Simulation summary

HSE06+D3(BJ) run on chalcopyrite cadmium tin arsenide(110) surface, 6.5 Å slab finished: theoretical minimum direct band gap = 1.133 eV [measured: bulk CdSnAs2 (chalcopyrite, I-42d): band gap 0.26 eV (298 K)]
HSE06@PBE run on gamma-NOTa finished: theoretical bandgap energy = 3.58 eV [measured: optical gap 2.15 eV (roughly, at an unstated temperature)]
SevenNet-0 (machine-learned potential) run on rock-salt InP (Fm-3m), Si substituting for P, 1 in 16 finished: substitutional energy = 0.92 eV
DFT-PBEsol run on AlGa2NP2(100) surface (Imm2), 3.6 Å slab finished: average distance from each atom to its closest neighbor = 2.071 Å, vertical distance between the film's topmost and bottommost nuclei = 4.216 Å, minimum distance between any two atoms = 1.801 Å
DFT-PBEsol run on FeMgO2(11-20) surface (R-3m), 7.4 Å slab finished: surface formation energy = 1.73 J m⁻²
B3LYP run on sulfur (S) (P3_121) finished: theoretical bandgap energy = 3.29 eV [measured: S (native sulfur, Fddd): band gap 2.6 eV (approximate)]
DFT-r2SCAN run on tantalum nitride (TaN) (P-6m2), neutral B interstitial, biaxial ε∥ = -2.4% on (0001), 36 atoms/cell finished: D(E) averaged from about 0.4 eV below to about 0.4 eV above EF = 0.199 states/eV per atom
SevenNet-0 (machine-learned potential) run on BiLi4Nb2O12Ta (R3) finished: bulk elastic modulus = 95 GPa
DFT-PBE run on nickel (Ni) (Fm-3m), (001) slab, 14.1 Å slab finished: average distance from each atom to its closest neighbor = 2.464 Å, vertical distance between the film's topmost and bottommost nuclei = 12.20 Å, minimum distance between any two atoms = 2.441 Å
DFT-PBEsol run on N3NbTi2(100) surface (C2/m), 12.9 Å slab (remark: doubtful: it includes the strain energy of another functional's geometry) finished: surface formation energy = 1.54 J m⁻²
DFT-PBE run on calcium sulfate (CaSO4) (F-43m), (110) slab, 9.1 Å slab finished: ionization energy = 6.63 eV
DFT (LDA) run on carbon (C) (R-3m), two-dimensional (2D) nanosheet, thickness of 4 layers (remark: doubtful) finished: vacuum work function = 4.64 eV [measured: C (P63/mmc): work function 4.8 eV (film, 7 layers, Kelvin probe force microscopy in ultra-high vacuum)]